First-principles data

compound, space group, system, method, remark, result, expt.
ilmenite-type ZnSnO3, R-3, -, PBE, -, energy of formation -1.48 eV/atom, -
RhAuPb4, I422, "(100) surface, 10.7 Å film", PBEsol, -, work function 3.85 eV, -
C54-TiSi2 (001), -, film 4.3 angstroms in thickness, PBEsol, -, mean distance to the nearest neighbour 2.470 Å; distance between the film's outermost nuclei 2.207 Å; shortest distance between two atoms 2.441 Å, -
BaSnS2, P21/c, -, HSE06@PBE, -, calculated smallest direct gap 2.455 eV, band gap = 2.4 eV (monoclinic)
ordered SnSe0.5Te0.5, R-3m, -, PBEsol, -, volume 28.4 Å³/atom, -
ordered Sn0.5Ge0.5, Imm2, -, PBE, doubtful: it relaxed to a cell whose proportions differ from the given one's by over 8%, density of states within about 0.4 eV of the Fermi level 0.139 states/eV per atom, -
KSbSe2, P2/c, -, SCAN, doubtful: it includes the strain energy of another functional's geometry, energy of formation -0.76 eV/atom, -
NbNiSi (110), F-43m, film 7.9 angstroms in thickness, PBE, doubtful: it includes the strain energy of another functional's geometry, surface energy 1.70 J/m2, -
Li3NbS4, P-43m, "Cl substituting for S, 1 in 16", r2SCAN, -, net spin moment of the cell 0.999 μB; largest spin moment on one atom 0.651 μB, -
Ge2N2O, Cmc21, -, HSE06@PBE, -, calculated smallest direct gap 4.002 eV, -
YB2C2, P4/mbm, -, r2SCAN, -, elastic constant C33 229.9 GPa; elastic constant C44 91.26 GPa; Poisson's ratio (Hill average) 0.214; longitudinal speed of sound in a polycrystal 9.026 km/s; transverse speed of sound in a polycrystal 5.442 km/s; elastic Debye temperature 825.7 K, "Debye temperature = 680 K (polycrystal, calorimetric, T^3 term of the heat capacity)"
Ga5P2As2Sb (100), Imm2, film 6.0 angstroms in thickness, PBEsol, -, mean distance to the nearest neighbour 2.420 Å; distance between the film's outermost nuclei 4.854 Å; shortest distance between two atoms 2.350 Å, -
RuFe2Ni (110), P4/mmm, film 6.3 angstroms in thickness, PBE, -, density of states within about 0.2 eV of the Fermi level 1.560 states/eV per atom; spin polarisation near the Fermi level -12.34 %; largest spin moment on one atom 2.763 μB, -
wurtzite AlN, P63mc, "(10-10) surface, 10.8 Å film", HSE06@PBE, -, ionization energy 6.54 eV, "AlN (P63mc): ionisation energy = 9.5 eV (air-exposed epitaxial film, unchanged after sputter and anneal, synchrotron ARUPS)"
ordered W0.5Mo0.5 (010), Cmmm, film 6.7 angstroms in thickness, r2SCAN, doubtful, density of states within about 0.2 eV of the Fermi level 0.993 states/eV per atom, -
CdHg2Te3, -, "(010) thin film, ~14 Å slab cut parallel to the {110} planes of the cubic parent structure", RPBE, -, ionization energy 4.92 eV, -
NaCl, -, "(001) thin film, thickness ~14 Å, Li replacing the outermost Na atoms", HSE06@PBE, -, calculated smallest direct gap 6.383 eV, -
Ag, -, "(0001) thin film, approximately 7 Å thick", RPBE, -, density of states within about 0.2 eV of the Fermi level 0.300 states/eV per atom, -
CdZnSSe, P3m1, "As_S center (next to 3 Cd and 1 Zn), substituted fraction x = 1/8", PBE, "doubtful: the moment doesn't fit the electron count, so bands are partly filled on this k-mesh", net spin moment of the cell 0.777 μB; largest spin moment on one atom 0.216 μB, -
Ru5Pt, P-6m2, "neutral Ru vacancy (site 3 of 3), under +1.5% of biaxial strain in the (0001) plane, 24-atom cell", PBEsol, -, density of states within about 0.4 eV of the Fermi level 1.161 states/eV per atom, -
Cs2LiGaH6, P-3m1, -, PBEsol, -, bulk modulus 21 GPa, -
PtTe, R-3m, "neutral Te_i center, calculated in a cell of 28 atoms", r2SCAN+rVV10, -, largest shift of a host atom 2.236 Å, -
HfSi7C8, Pm, -, WC, -, calculated widest gap near the Fermi level 1.717 eV; calculated gap between filled and empty levels 1.717 eV, -
PVO4 (100), I-4, film 7.9 angstroms in thickness, PBE, -, mean distance to the nearest neighbour 1.607 Å; distance between the film's outermost nuclei 7.135 Å; shortest distance between two atoms 1.465 Å, -
LiTiO2 (100), I41/amd, film 6.1 angstroms in thickness, PBE, -, calculated band gap 0.00 eV, -
TiTaSi4, Amm2, "neutral Ta-on-Ti antisite, 30-atom cell", PBEsol, -, density of states within about 0.4 eV of the Fermi level 0.428 states/eV per atom, -
Be6P2BiAs, Fmm2, -, PBEsol, doubtful: the cell and its end members may not have kept one structure, energy of mixing from Be3PAs and Be3PBi in the Pmm2 structure 3.651 meV/atom, -
Ag2PdSn, Pmmn, -, PET-OMat-S (machine-learned potential), -, energy of formation -0.20 eV/atom, -
HfW, Pm-3m, -, MACE-MPA-0 (machine-learned potential), -, volume 19.0 Å³/atom, -
BiIn2SbTe6, Cm, "sheet, 1 layer", PBE+D3(BJ), -, energy of formation -0.12 eV/atom, -
TiRuTe, F-43m, "Sb_Te center, substituted fraction x = 1/8", PBEsol, doubtful, net spin moment of the cell 0.354 μB; largest spin moment on one atom 0.056 μB, -
rutile-type RuO2, -, "neutral V_Ru center, supercell of 24 atoms, under ruthenium-rich conditions", PBEsol, -, defect formation energy 2.85 eV, -